Crystal & Space group & Method & Remark & Result & observed \\
\hline
HoCo2Si2 & I4/mmm & r2SCAN meta-GGA & - & volume 14 Å³ per atom & - \\
CaCu4Ag8 & I4/mmm & r2SCAN meta-GGA & - & states at the Fermi level per eV per atom of its element (Ca 3d) 0.32; states at the Fermi level per eV per atom of its element (Cu 3d) 0.094; states at the Fermi level per eV per atom of its element (Ag 4d) 0.038 & - \\
BaMg2Ga2N4 & Cm & r2SCAN meta-GGA & - & electrons per atom (filled shells, N 2p) 4.6; band centre from the valence band top (filled shells, N 2p) -1.80 eV & - \\
Th2B2C3 & Pnnm & r2SCAN meta-GGA & metallic, and in good metals electrons carry most of the heat & bulk over shear modulus 1.69; longitudinal sound speed 5.72 km/s; transverse sound speed 3.29 km/s; mean sound speed 3.65 km/s; Debye temperature 454 K; minimum lattice thermal conductivity 1.2 W/(m K) & - \\
Rb4KTl3Br8 & R-3m & r2SCAN+rVV10 & - & field gradient Vzz (K) 0.26 ×10²¹ V/m²; field gradient's asymmetry (K) 0.00; quadrupole coupling size (K) 0.386 MHz; highest NQR line (K) 0.193 MHz; field gradient Vzz (Tl) 1.03 ×10²¹ V/m²; field gradient's asymmetry (Tl) 0.65 & - \\
ZrZn22 & Fd-3m & r2SCAN meta-GGA & - & reflectance (450 nm) 72 %; reflectance (550 nm) 71 %; reflectance (633 nm) 72 %; reflectance (650 nm) 72 % & - \\
WMoC & P21/c & r2SCAN meta-GGA & - & interband ε2 (3 eV) 18; interband ε2 (5 eV) 13 & - \\
Cr3Mn & P4/mmm & r2SCAN meta-GGA & - & colour CIELAB (L*) 71; colour CIELAB (a*) 1; colour CIELAB (b*) -3; colour CIELAB (C*) 3 & - \\
ScRu2Al2 & P4/mbm & r2SCAN meta-GGA & - & wavelength (dip in reflectance) 490 nm; reflectance (dip in reflectance) 46 % & - \\
YPd7Bi2 & I4/mmm & r2SCAN meta-GGA & - & plasma frequency 3.75 eV; rms Fermi velocity 6.22 ×10⁵ m/s; resistivity times mean free path 23.6 ×10⁻¹⁶ Ω m²; lowest plasma frequency 3.69 eV; highest plasma frequency 3.88 eV; resistivity times mean free path along best axis 23.1 ×10⁻¹⁶ Ω m² & - \\
CsS2 & I-42d & HSE06 hybrid DFT & - & theoretical band gap 2.8 eV & - \\
Ag2ScInS4 & I-4 & r2SCAN meta-GGA & - & bulk over shear modulus 5.03; longitudinal sound speed 4.18 km/s; transverse sound speed 1.66 km/s; mean sound speed 1.88 km/s; Debye temperature 193 K; minimum lattice thermal conductivity 0.50 W/(m K) & - \\
CaCoOS & P63mc & r2SCAN meta-GGA & - & mean Bader charge (Ca) 1.56 e; mean Bader charge (Co) 0.98 e; mean Bader charge (O) -1.38 e; mean Bader charge (S) -1.16 e & - \\
Ag8InGa4 & C2/m & r2SCAN meta-GGA & - & absorption of a small sphere in water (400 to 700 nm) 13 μm²/μm³; absorption of a small sphere in water (700 to 1350 nm) 2.0 μm²/μm³ & - \\
MnPd15Au4 & P4/mmm & r2SCAN meta-GGA & - & states at the Fermi level 0.93 per eV per atom & - \\
C4H3N5O3 & P21/c & r2SCAN+rVV10 & - & volume 10 Å³ per atom & volume 11.13 Å³/atom (293 K, diffraction) \\
Tl2AgIrCl6 & Fm-3m & r2SCAN+rVV10 & - & electrons per atom (filled shells, Tl 6s) 2.0; band centre from the valence band top (filled shells, Tl 6s) -3.91 eV; electrons per atom (filled shells, Tl 6p) 0.7; electrons per atom (filled shells, Ag 4d) 9.8; band centre from the valence band top (filled shells, Ag 4d) -2.88 eV; electrons per atom (filled shells, Ir 5d) 7.4 & - \\
Cu4Au2Ga & Cmmm & r2SCAN meta-GGA & - & electrons per atom (filled shells, Cu 3d) 9.8; band centre from the Fermi level (filled shells, Cu 3d) -2.98 eV; electrons per atom (filled shells, Au 5d) 9.7; band centre from the Fermi level (filled shells, Au 5d) -4.92 eV; electrons per atom (filled shells, Ga 4s) 1.4; band centre from the Fermi level (filled shells, Ga 4s) -7.17 eV & - \\
KMoTeO6 & P-31c & HSE06 hybrid DFT & - & theoretical least direct gap 2.11 eV & - \\
MgMn6Sn6 & P6/mmm & r2SCAN meta-GGA & - & field gradient Vzz (Mg) -0.69 ×10²¹ V/m²; field gradient's asymmetry (Mg) 0.24; quadrupole coupling size (Mg) 3.34 MHz; highest NQR line (Mg) 0.990 MHz; field gradient Vzz (Mn) -4.70 ×10²¹ V/m²; field gradient's asymmetry (Mn) 0.66 & - \\
Zr2Ni2Ga & P4/mbm & r2SCAN meta-GGA & - & field gradient Vzz (Zr) 5.02 ×10²¹ V/m²; field gradient's asymmetry (Zr) 0.83; quadrupole coupling size (Zr) 21.4 MHz; highest NQR line (Zr) 5.81 MHz; field gradient Vzz (Ni) 6.57 ×10²¹ V/m²; field gradient's asymmetry (Ni) 0.18 & - \\
Ca4BiNSe & Cmcm & r2SCAN+rVV10 & - & elastic constant (C44) 27.5 GPa; elastic constant (C55) 49.1 GPa; elastic constant (C66) 26.2 GPa & - \\
MgFeCoP2 & I-4m2 & r2SCAN meta-GGA & - & electrons per atom (filled shells, Fe 3d) 7.2; band centre from the Fermi level (filled shells, Fe 3d) -2.24 eV; electrons per atom (filled shells, Co 3d) 8.1; band centre from the Fermi level (filled shells, Co 3d) -2.55 eV; electrons per atom (filled shells, P 3p) 3.8; band centre from the Fermi level (filled shells, P 3p) -5.63 eV & - \\
Mn2Ni3Al & P-3m1 & r2SCAN meta-GGA & - & resistivity times mean free path along worst axis 13.8 ×10⁻¹⁶ Ω m²; spin polarisation of current 72 % & - \\